TaNb₂VO₁₀ (Pm) by r2SCAN => cell parameter a 3.951 angstrom, lattice parameter b 3.771 angstrom, c-axis lattice parameter 12.67 angstrom, mass density 5.083 g/cc, ∠(a, c) of the conventional cell 90.03 °
ordered Ba₀.₅Sr₀.₅Mg₂Bi₂ (P-3m1), uniaxial [1-100] strain of +2.4% by GLLB-SC => harmonic mean of the directional hole effective masses 0.151 mₑ
ordered NiSbS₁.₅Se₁.₅ (R3) by rev-vdW-DF2 => volume per atom 22 A^3/atom
ordered K₀.₅Li₀.₅NbO₃ (R3), -3% equibiaxial strain in (0001), other strain components zero by MACE-MPA-0 (machine-learned potential) => energy relative to the unstrained structure 20.56 meV/atom, average of the two in-plane principal stresses (tension taken as positive) -7.574 GPa
Ti₄CN₃ (P-3m1) by MACE-MPA-0 (machine-learned potential) => incompressibility 272 GPa
MoOS (F-43m), +3.6% shear strain between [001] and [110] by PET-OMat-S (machine-learned potential) => lowest zone-center optical phonon frequency (negative if imaginary) 295.8 cm^-1
ordered W₀.₅Mo₀.₅ (R3), uniaxial [1-100] strain of +0.5% by EAM (force field) => volume per atom 17 A^3/atom
In₂Ga₃AlAs₆ (P1), (001) plane strained biaxially by -2.4% by r2SCAN => longest Ga bond length in the first coordination shell 2.473 angstrom, relative change in the (001) interplanar spacing 1.085 %
Ba₂CuWSe₆ (I4/m) by PET-OMat-S (machine-learned potential) => volume per atom 27 A^3/atom
tetragonal PbTiO3 (P4mm), +2% biaxial strain in the (110) plane by r2SCAN => theoretical band gap 2.0 eV
ordered Ba₀.₅Sr₀.₅RuO₃ (Imm2), (001) plane strained biaxially by +1% by r2SCAN => magnetization M 0.4 μB/atom
SnPtS₃Se (P3m1), (0001) plane strained biaxially by +1.6% by PBE+D3(BJ) => energy relative to the unstrained structure 5.464 meV/atom, average of the two in-plane principal stresses (tension taken as positive) 2.661 GPa
ordered Mg₀.₂₅Zn₀.₇₅O (I-42m) by HSE06@PBE => theoretical Eg^dir 3.108 eV; vs experimental value: Mg0.25Zn0.75O (alloy, P63mc): band gap = 3.83 eV (film, optical absorption)
AlB2-type YB₂ (P6/mmm) by PBEsol => C13 88.38 GPa, C33 346.9 GPa, C44 171.8 GPa, Poisson's ratio νH in the Hill approximation 0.147, vL (polycrystal) 8.630 km s⁻¹, speed of sound (shear waves, polycrystal) 5.550 km s⁻¹
Ti6IrPd (P-6m2) by SevenNet-l3i5 (machine-learned potential) => C11 140.3 GPa, C12 153.0 GPa, C13 129.0 GPa, C33 174.7 GPa, C44 -1.59 GPa
GeSnO4 (Cmmm) by SevenNet-0 (machine-learned potential) => volume per atom 11 A^3/atom